formula & space group & system & functional & remark & result & lab value \\
\hline
ZnO & - & -1% biaxial strain in the (0001) plane & RPBE & - & strain energy 1.813 meV atom⁻¹; half-trace of the in-plane stress tensor (compression negative) -2.092 GPa & - \\
cubic K4HI3 & Pm-3m & - & DFT (PBEsol) & - & relative permittivity ε_r (electronic contribution, averaged over directions) 2.923; direction-averaged n(0) 1.710; birefringence (n_e − n_o) 0.000 & - \\
trigonal ZrTaCN & P3m1 & - & DFT (PBEsol) & without LO-TO splitting & highest-frequency Γ mode without LO–TO splitting 723 1/cm & - \\
cubic Li & Im-3m & -0.8% biaxial strain in the (001) plane & DFT (LDA) & - & basal-plane ρλ 8.963 10⁻¹⁶ Ω m²; c-axis resistivity scaling figure of merit (ρ_0λ) 9.013 10⁻¹⁶ Ω m²; strain energy -0.086 meV atom⁻¹; half-trace of the in-plane stress tensor (compression negative) 0.034 GPa & - \\
cubic ScSe & Fm-3m & on the lattice of ScS & DFT (r2SCAN) & - & e-ph coupling constant 0.644; average distance an electron travels between collisions at 300 K 4.003 nm & - \\
tetragonal KAlGe & P4/nmm & - & DFT (r2SCAN) & - & formation energy from the elements -0.28 eV per atom & - \\
wurtzite MgSe & P63mc & +2% biaxial strain in the (0001) plane & DFT (PBEsol) & - & V/N 26.6 Å³ per atom & - \\
In2AlN3 & P-3m1 & +2.4% uniaxial strain along [0001], other dimensions held & GLLB-SC & - & harmonic mean of the directional hole effective masses 0.741 m0 & - \\
cubic CdSe & F-43m & -0.5% biaxial strain in the (001) plane & DFT (PBE) & - & harmonic mean of the directional hole effective masses 0.160 m0; strain energy 0.152 meV atom⁻¹; half-trace of the in-plane stress tensor (compression negative) -0.172 GPa & unstrained CdSe (P63mc): hole mass 0.6 m_e \\
chalcopyrite AgGaTe2 & - & - & DFT (LDA) & - & V/N 28.7 Å³ per atom & volume 29.51 Å³/atom (diffraction) \\
fluorite-type AuGa2 & - & - & DFT (PBEsol) & without LO-TO splitting & highest-frequency Γ mode without LO–TO splitting 150 1/cm & - \\
tetragonal RbKF2 & P4/mmm & - & PET-OMAD-S (machine-learned potential) & - & B_0 29 GPa & - \\
hexagonal diamond Si & - & at 4 GPa & hybrid DFT (HSE06) & - & calculated E_g (direct) 1.838 eV & Si (phase not stated) at ambient pressure: smallest direct gap 3.45 eV (5 K, at Γ point) \\
B2 RuTi & Pm-3m & - & PW91 & - & D(E) averaged from about 0.2 eV below to about 0.2 eV above E_F 0.275 states/eV per atom; ⟨v_F⟩ 6.569 10⁵ m/s; Hill-averaged shear modulus G_H 106.0 GPa; Hill-averaged Young's modulus 273.6 GPa; single-crystal elastic constant C11 416.9 GPa; single-crystal elastic constant C12 117.7 GPa & - \\
gamma-TiCu & P4/nmm & - & DFT (PBEsol) & without LO-TO splitting & highest-frequency Γ mode without LO–TO splitting 310 1/cm & - \\
Heusler TiNi2Ga & Fm-3m & - & DFT (PBEsol) & - & theoretical density 7.963 g cm⁻³; average nearest-neighbour interatomic distance 2.515 Å; unit-cell edge length a 5.809 Å; average nearest-neighbor distance at the 8-coordinate Ga site 2.515 Å & a = 5.88 Å (diffraction) \\